- CaLaTc4Si4 (P4/mmm): DFT-r2SCAN formation energy -0.55 eV/atom
- Li₂Al₃O₄N (Cmc2₁): DFT-r2SCAN formation energy -2.68 eV/atom
- YRuSi (P4/nmm): DFT-r2SCAN formation energy -0.89 eV/atom
- B2 YZn: DFT-r2SCAN formation energy -0.39 eV/atom; vs experiment: formation enthalpy -89.79 kJ/mol (powder, 298 K, zinc vapour pressure by dew point)
- RhHg₂ (I4/mmm): DFT-r2SCAN formation energy 0.14 eV/atom; vs experiment: RhHg2 (P4/mmm): formation enthalpy -13.6 kcal/mol (vapour pressure)
- LuInO₂ (R3m): r2SCAN+rVV10 formation energy -2.56 eV/atom
- Li₂MgAu (F4̄3m): DFT-r2SCAN formation energy -0.44 eV/atom
- ordered Hg₀.₂₅Zn₀.₇₅O (P2₁): r2SCAN+rVV10 formation energy -1.31 eV/atom
- SrGa₂Si (Cmcm): r2SCAN+rVV10 formation energy -0.47 eV/atom
- Rb₂P₃ (Fmmm): DFT-r2SCAN formation energy -0.57 eV/atom
- PbBr₂ (C2/m): r2SCAN+rVV10 formation energy -1.01 eV/atom; vs experiment: PbBr2 (Pnma): formation enthalpy -64.45 kcal/mol
- BiNbO₄ (Cc): r2SCAN+D3 formation energy -2.31 eV/atom